Zr2Te4O11Br2 (P-1): calculated and measured properties

Volume. Calculations give 17.42 Å³/atom with r2SCAN+rVV10. Experiment gives 17.41 Å³/atom (100 K, diffraction).